Compound & Space group & Case & measured & Method & Remark & Result \\
\hline
MoTa$_{4}$C$_{4}$ & I4/m, tetragonal & - & - & G0W0@r²SCAN & - & hot-electron lifetime at 2 eV (G0W0) 12.0 fs; G₀W₀ IMFP for 2 eV electrons 4.5 nm; G₀W₀ IMFP for 5 eV electrons 0.8 nm; quasihole lifetime at 2 eV from one-shot GW 8.9 fs; G0W0 hole inelastic mean free path at 2 eV 3.5 nm \\
Zn$_{3}$MgTe$_{4}$ & P$\bar{4}$3m, cubic & - & - & r2SCAN & - & mean atomic volume 29.9 A^3/atom \\
Al$_{2}$MgO$_{4}$ spinel & Fd$\bar{3}$m, cubic & - & thermal conductivity 15.1 W/(m K) (spinel, ceramic), thermal conductivity 14.6 W/(m K) (spinel, 298 K) & HSE06 & - & κ$_{ph}$(300 K) along a from HSE06 Boltzmann transport calculations 36.10 W m-1 K-1; BTE-calculated LTC along the b axis at 300 K using HSE06 36.10 W m-1 K-1; lattice thermal conductivity along the c axis at 300 K (BTE, HSE06) 36.10 W m-1 K-1; Λ at κ$_{cum}$/κ$_{L}$ = 0.5 (HSE06 phonon BTE, 300 K) 88.9 nm; average lattice thermal conductivity without isotope scattering at 300 K from the Boltzmann transport equation using HSE06 36.67 W m-1 K-1; relative contribution of four-phonon processes to the scattering of heat-carrying modes at 300 K, from the Boltzmann transport equation with HSE06 2.5 % \\
Ru$_{2}$MgSc$_{3}$ & P4/mmm, tetragonal & - & - & r2SCAN & - & B$_{0}$ 85 GPa \\
Ga$_{3}$Nb$_{2}$Hf$_{3}$ & P6$_{3}$/mcm, hexagonal & - & - & r2SCAN & - & heat of formation -0.54 eV per atom \\
liebenbergite (Ni$_{2}$SiO$_{4}$) & - & - & volume 10.10 Å³/atom (298 K, diffraction) & r²SCAN+U & - & mean atomic volume 10.2 A^3/atom \\
InY$_{3}$O$_{6}$ & Ia$\bar{3}$, cubic & - & Y1.5In0.5O3 (alloy, Ia-3): band gap 4.7 eV (film, UV-vis transmission) & HSE06 & - & computed smallest direct band-gap energy E$_{g}$,dir 4.10 eV \\
InScS$_{3}$ & Cmc2$_{1}$, orthorhombic & - & - & r2SCAN & - & modulus of rigidity (G) 16 GPa; tensile modulus 40 GPa \\
Mn$_{3}$Cu$_{2}$O$_{8}$ & C2/m, monoclinic & - & density 5.23 g/cm³ (monoclinic, single crystal, directly measured density, not X-ray) & r2SCAN & - & theoretical density 5.37 g/cm³; energy relative to the most stable decomposition products 17 meV per atom; cohesive energy 4.70 eV per atom \\
AgCu2TaS4 & P-42m & - & - & r2SCAN & - & r2SCAN-BTE phonon thermal conductivity at 300 K, maximised over all directions 3.74 W m-1 K-1 \\
In$_{5}$Ir & I4/mcm, tetragonal & - & - & r2SCAN & - & net spin moment 0.00 μB per atom \\
α-Ga2O3 & R-3c & - & band gap 5.1 eV (α, corundum) & HSE06 & - & computed bandgap 4.70 eV \\
Cu$_{3}$Pt$_{4}$Ge & I4/mmm, tetragonal & - & - & r2SCAN & - & mean atomic volume 13.7 A^3/atom \\
Cu$_{3}$Th & P6$_{3}$/mmc, hexagonal & - & - & r2SCAN & - & width of the spectral range with hyperbolic behavior 0.00 eV; C* value in CIELAB colour space 6; perceptual lightness L* 81; redness (a*) 3; color coordinate b* 6; minimum ħω_p over polarizations 3.47 eV \\
Co$_{2}$CaF$_{6}$ & P$\bar{3}$1m, trigonal & - & - & r²SCAN+U & - & Λ$_{50}$ (r2SCAN+U phonon BTE, 300 K) 17.9 nm; four-phonon scattering fraction for heat-carrying modes at 300 K from the Boltzmann transport equation with r2SCAN+U 9.1 % \\
γ-Si$_{3}$N$_{4}$ & Fd$\bar{3}$m, cubic & - & Si3N4 (P63/m): volume 10.39 Å³/atom (200 K, diffraction) & HSE06 & - & mean atomic volume 8.2 A^3/atom \\
Mg3ZnS4 & P-43m & - & - & r2SCAN & - & r2SCAN-BTE phonon thermal conductivity at 300 K, maximised over all directions 17.71 W m-1 K-1 \\
In$_{3}$Sc$_{7}$N$_{2}$ & I4/mmm, tetragonal & element: Sc & - & r²SCAN+U+V (U and V by linear response) & - & largest magnetic moment on any atom calculated with r2SCAN+U+V 0.00 μ_B \\
byströmite (MgSb$_{2}$O$_{6}$) & - & - & - & r2SCAN & - & modulus of rigidity (G) 107 GPa; tensile modulus 270 GPa \\
Rh$_{8}$TmCa$_{3}$ & R3m, rhombohedral & - & - & r2SCAN & 4f moments left out & net spin moment 0.00 μB per atom \\
ZrHo$_{2}$CaN$_{4}$ & Fmm2, orthorhombic & - & - & r2SCAN & - & optical dielectric constant 8.19; min ω$_{opt}$(Γ) 130 cm⁻¹; ω$_{max}$(Γ) with LO–TO splitting 604 cm⁻¹; mean wavenumber of the polar vibrational modes 243 cm⁻¹ \\
Ta$_{4}$AlTe$_{8}$ & F$\bar{4}$3m, cubic & - & - & r²SCAN, intrinsic part, bands filled at 300 K & without its moments & unconventional spin Hall conductivity (r²SCAN, spin polarisation along the spin flow) 0 ħ/e S/cm; spin Hall conductivity (r2SCAN) 55 ħ/e S/cm \\
Be$_{2}$PN$_{3}$ & Cmc2$_{1}$, orthorhombic & - & - & r2SCAN & - & heat of formation -1.17 eV per atom \\
beta-GaAgO$_{2}$ & - & - & band gap 2.18 eV (β, cristobalite structure) & HSE06 & - & computed bandgap 1.87 eV \\
La4BiSe3 & R-3m & - & - & r2SCAN & - & B$_{0}$ 66 GPa \\
PtTm$_{2}$N$_{2}$ & I4/mmm, tetragonal & - & - & HSE06 & 4f moments left out & net spin moment 0.00 μB per atom \\
TlZr$_{3}$N & Pm$\bar{3}$m, cubic & (211) face & - & r2SCAN & - & surface energy 1.65 J/m² \\
Sc$_{5}$CO$_{5}$ & C2/m, monoclinic & - & - & r2SCAN & - & electron–phonon coupling constant times mean square phonon energy in r2SCAN 593 meV²; logarithmically averaged phonon energy ħω_log 41.9 meV \\
wurtz-stannite MgCu$_{2}$SiS$_{4}$ & - & - & - & derived from AMSET without the carriers' screening of phonons (r²SCAN's bands fitted to HSE06's, with spin-orbit coupling), and from the phonons' Boltzmann equation (r²SCAN+rVV10) & - & n-type zT_max at 600 K with κ$_{lat}$ extrapolated from 300 K 0.17 \\
Th$_{2}$C & R$\bar{3}$m, rhombohedral & - & - & vdW-DF-cx & - & net spin moment 0.00 μB per atom \\
BaAl2Ti2O8 & P-3 & (0001) surface & - & r2SCAN & may be polar & surface energy 1.90 J/m² \\
Sr4Cd3Si5 & P-6m2 & - & - & r2SCAN & - & mean atomic volume 26.0 A^3/atom \\